First-principles data

Crystal & Space group & Case & Method & Remark & Result & measured \\
\hline
rhombohedral Mg2Cd5Te7 & R3m, rhombohedral & - & PBEsol & - & electron band mass 0.08 m₀ & - \\
monoclinic MgAg2GeSe4 & C2, monoclinic & - & sX-LDA & - & 50th-percentile optical transition energy 5.433 eV & - \\
As8Te3 & R-3m & - & v2-sregTM & doubtful: the k-mesh, or the interpolation on it, may be too coarse & density of states within about 0.4 eV of the Fermi energy 0.188 states/eV per atom & - \\
monoclinic Cu2HgSiSeTe3 & Cm, monoclinic & +1% (100) biaxial strain & r2SCAN & - & cell parameter a 8.553 Å; cell length b 8.672 Å; c-axis length 7.234 Å; theoretical density 6.291 g/cc; nearest-neighbor distance averaged over all atoms 2.506 Å; distance from mercury to the closest atom in its first coordination shell 2.818 Å & - \\
cubic Ir7Sn & Fm-3m, cubic & +2.4% [110] uniaxial strain & PET-MAD-S 1.6 (machine-learned potential) & - & cell volume per atom 15 A^3/atom & - \\
cubic Mg2SnS4 & Fd-3m, cubic & - & MACE-MPA-0 (machine-learned potential) & without LO-TO splitting & highest phonon wavenumber at q = 0 (without LO–TO splitting) 334 cm⁻¹ & Mg2SnS4 (Pnma): highest zone-centre phonon 400 cm⁻¹ (Raman) \\
CeNi2P2 & I4/mmm & - & PET-OMat-S (machine-learned potential) & - & ΔEf -1.0 eV per atom & - \\
orthorhombic ordered In0.2Ga0.8Sb & Imm2, orthorhombic & - & r2SCAN & - & cell volume per atom 30 A^3/atom & - \\